When CuMnFeO4 (P4122) is calculated with r²SCAN+U, the nearest-neighbour bond length d(Mn–O) is 1.94 angstrom, the nearest-neighbour bond length d(Cu–O) is 1.99 angstrom and the nearest-neighbour bond length d(Fe–O) is 2.03 angstrom.
When Ca2 Ge1 P3 Pd4 (P4̄m2) is calculated with r2SCAN, the nearest-neighbour bond length d(Pd–P) is 2.34 angstrom, the nearest-neighbour bond length d(Pd–Ge) is 2.49 angstrom and the nearest-neighbour bond length d(Ca–P) is 3.15 angstrom.
We ran r2SCAN on SrCa2 (Pmmn) and found that its electron population outside the atomic regions per formula unit is 0.08.
We ran r2SCAN on the Y-Pd-Ga compound YPd₄Ga₆ (P6̄m2) and found that its EFG V_zz (Y) is -4.17 ×10²¹ V/m² and its Y-site field-gradient asymmetry parameter is 0.00.
We ran HSE06 on As1 Cl6 Mg1 Rb1 (P312) and found that its calculated energy band gap is 4.52 eV.
When Mn2CoNi (P4/mmm) is calculated with r2SCAN, the R(450 nm) is 48 %, the R(550 nm) is 46 %, the R(633 nm) is 48 % and the R(650 nm) is 49 %.
When γ-BaAlF5 (P21) is calculated with r2SCAN, the b-axis electron effective mass is 0.48 m_e, the electron effective mass at 3° from [101̄] is 0.54 m_e and the electron effective mass at 23° from [101] is 0.55 m_e.
When F11 Fe6 O1 (Cm) is calculated with r²SCAN+U, the energy above hull (E_hull) is 21 meV/atom and the density is 4.30 g/cm³.
We ran r2SCAN on the rubidium sodium scandium fluoride RbNaScF₅ (C2/c) and found that its nearest-neighbour bond length d(Sc–F) is 2.01 angstrom, its nearest-neighbour bond length d(Na–F) is 2.18 angstrom and its nearest-neighbour bond length d(Rb–F) is 2.81 angstrom.
We ran HSE06 on HfTaO3N (P21) and found that its calculated energy band gap is 4.19 eV. Measurements on Ta0.5Hf0.5N0.5O1.5 (alloy, P21/c) find a band gap of 2.27 eV (diffuse reflectance).
When C4H16N10O6S (P-1) is calculated with r²SCAN+rVV10, the DOS effective mass m_d* of the conduction band is 4.5 m_e, the effective DOS N_c (T = 300 K) is 2.4e+20 per cm³, the splitting between the lowest and second-lowest conduction bands is 0.00 eV, the m_h* is 3.9 m_e, the m*_DOS,h is 3.5 m_e and the effective density of states for holes at T = 300 K is 1.6e+20 per cm³.
We ran r²SCAN+rVV10 on USn2F8 (C2/m) and found that its energy above hull (E_hull) is 23 meV/atom, its E_coh per atom is 4.96 eV atom⁻¹, its density is 6.61 g/cm³ and its formation energy E_f calculated with spin–orbit coupling (SOC) is -3.131 eV atom⁻¹.